First-principles data

trigonal ordered ReSe1.5Te0.5 [No. 156]; PBE+D3(BJ); average volume per atom 20 Å³ per atom
tetragonal Li4SrN2 (lithium strontium nitride) [No. 141], (001) biaxial strain, ε = -1.5%; PET-MAD-S 1.6+D3(BJ) (machine-learned potential); average volume per atom 13 Å³ per atom
Sn [Pm-3m]; DFT-PBEsol; average volume per atom 28 Å³ per atom [experiment: Sn (I41/amd): volume 27.05 Å³/atom (diffraction)]
tetragonal MgCuSbBr [No. 123]; DFT-PBE; average volume per atom 23 Å³ per atom
orthorhombic ZnSiO3 [No. 72], (001) biaxial strain, ε = +1.5%; DFT-PBEsol; average volume per atom 14 Å³ per atom [experiment: unstrained ZnSiO3 (C2/c): volume 11.05 Å³/atom (diffraction)]
WGe2SiO8 [Cmm2]; PET-OMAD-S (machine-learned potential); average volume per atom 10 Å³ per atom
trigonal TiSi3C4 [No. 156], uniaxially strained by -1.5% along [11-20]; PET-OMAD-S (machine-learned potential); average volume per atom 11 Å³ per atom
monoclinic SiO2 [No. 5], (001) biaxial strain, ε = -2%; non-SCC DFTB (tight binding); average volume per atom 16 Å³ per atom [experiment: unstrained SiO2 (P3221): volume 12.56 Å³/atom (diffraction)]
cubic CuAlCr4S8 (copper aluminum chromium sulfide) [No. 216]; SevenNet-0 (machine-learned potential); average volume per atom 18 Å³ per atom
monoclinic Cd4ZnSeS4 [No. 8], uniaxially strained by -1.2% along [010]; SevenNet-l3i5 (machine-learned potential); average volume per atom 25 Å³ per atom
monoclinic YScSi2O7 [No. 5]; DFT-PBEsol; average volume per atom 12 Å³ per atom
L12 Pd3Fe, (001) biaxial strain, ε = +2.4%; DFT-PBE; average volume per atom 15 Å³ per atom